TlAlO2 (space group R32, no. 155) / G0W0 with spin-orbit coupling / calculated band gap: 3.95 eV
Ru2NbO6 (space group P42/mnm) / DFT (r2SCAN) / calculated band gap: 0.00 eV
barium antimonate (space group P-31m, no. 162) / hybrid DFT (HSE06) / calculated band gap: 4.93 eV
Na2Sr2W3O12 (space group R32, no. 155) / hybrid DFT (HSE06) / calculated band gap: 6.20 eV
PbSnS2 (space group Pmc2_1, no. 26) / HSEsol / calculated band gap: 1.04 eV [lab value: PbSnS2 (Pnma): optical gap = 1.05 eV]
MnFe2SiN4 (space group P222_1, no. 17) / DFT (r2SCAN) / calculated band gap: 0.00 eV
calcium carbonate (space group P2_13, no. 198) / hybrid DFT (HSE06) / calculated band gap: 6.97 eV
lead sulfate (space group Cmcm, no. 63) / DD-r²SCANH with spin-orbit coupling / calculated band gap: 6.73 eV
K2CoH7 (space group P42nm) / hybrid DFT (HSE06) / calculated band gap: 4.69 eV
K2Si3Cl14 (space group Pm, no. 6) / r²SCAN+rVV10 / calculated band gap: 4.55 eV
Cs2CrVCl6 (space group P4_2/mcm, no. 132) / r²SCAN+U / calculated band gap: 0.48 eV
KInBr2 (space group Cmcm, no. 63) / r²SCAN+rVV10 / calculated band gap: 1.68 eV
calcium carbide-II / DFT (r2SCAN) / calculated band gap: 2.31 eV
NaFeS2 (space group Cm) / hybrid DFT (HSE06) / calculated band gap: 1.96 eV
BaYCo2O5 (space group P4/nmm, no. 129) / hybrid DFT (HSE06) / calculated band gap: 1.60 eV
Li5MgSnBi (space group R3m, no. 160) / hybrid DFT (HSE06) / calculated band gap: 0.22 eV
Li9Cr2N7 (space group R3, no. 146) / DFT (r2SCAN) / calculated band gap: 2.14 eV
Mn5Se2S3 (space group C2, no. 5) / r²SCAN+rVV10 / calculated band gap: 2.08 eV
LiBiPd2O4 (space group P4/nmm, no. 129) / DFT-PBE / calculated band gap: 0.35 eV
HfONH (space group Pnma) / hybrid DFT (HSE06) / calculated band gap: 4.30 eV
SnO (space group P213), start: r²SCAN / GW (G0W0 from r²SCAN) / calculated band gap: 3.18 eV [lab value: SnO (P4/nmm): band gap = 0.7 eV]
YI9 (space group R-3c) / hybrid DFT (HSE06) / calculated band gap: 2.27 eV
ZrCu2P2 (space group P-3m1, no. 164) / hybrid DFT (HSE06) / calculated band gap: 0.00 eV
Te6ICl2 (space group Cm, no. 8) / DD-r²SCANH with spin-orbit coupling / calculated band gap: 0.86 eV